First-principles data

| Compound | Space group | Theory | Atomic volume [Å³/atom] | lab value |
|---|---|---|---|---|
| Ba3Ga4O9 | #2 | HSE06+D3 | 16.3 | - |
| ZnIrB4C16N16 | C2/m | r2SCAN+rVV10 | 14.8 | - |
| Ca6MnO7(OH) | #107 | r²SCAN | 13.1 | - |
| luzonite-type In0.25Ga0.75P | #215 | r2SCAN+rVV10 | 21.4 | - |
| Sr2Ca2Bi2O | #139 | r2SCAN+rVV10 | 28.3 | - |
| VSe5 | #2 | r2SCAN+rVV10 | 24.6 | - |
| TaN | P-62m | revTPSS | 11.3 | volume = 11.34 Å³/atom (diffraction) |
| Sr4Ca3Co4Sn(PO4)8 | #1 | r2SCAN+U | 12.7 | - |